Calculated properties

C24H12B2N4S4 in P-1 (at 1.5 GPa) was studied in rVV10, where its V/N equals 11.1 Å3/atom. Measurements on C24H12B2N4S4 (P-1) at ambient pressure find a volume of 12.53 Å³/atom (173 K, diffraction). Within LDA, HfZrSiP in P-6m2 is found to have a V/N of 18.1 Å3/atom. Within Tersoff (force field), GeSi5 in P-3m1 (+2% strain applied along the [0001] axis) is found to have a V/N of 20.7 Å3/atom. Co2Hf3Ge4 in C2/m was studied in HSE06, where its V/N equals 15.9 Å3/atom. Within PET-OMAD-S (machine-learned potential), Sn2Zn2SeTe3 in R-3m is found to have a V/N of 25.2 Å3/atom. VPd3 in Pm-3m (+1.5% uniaxial strain along [001]) was studied in TPSS, where its V/N equals 14.5 Å3/atom. Measurements on unstrained VPd3 (I4/mmm) find a volume of 14.34 Å³/atom (diffraction). Rb6H4ClF in C2/m was studied in HSE06, where its V/N equals 28.3 Å3/atom. Within PBEsol, USn in P4/mmm is found to have a V/N of 22.5 Å3/atom. Ca2TlGaN2 in P4mm was studied in SCAN, where its V/N equals 17.3 Å3/atom. NiAs-type PtSb in P6_3/mmc was studied in PBEsol, where its V/N equals 20.6 Å3/atom. As measured, PtSb (P63/mmc) has a volume of 20.10 Å³/atom (diffraction). Within r²SCAN, Li3CrH6 in C2/m is found to have a V/N of 8.4 Å3/atom. Within HSEsol, LaMn3O4 in Pm-3n is found to have a V/N of 12.9 Å3/atom.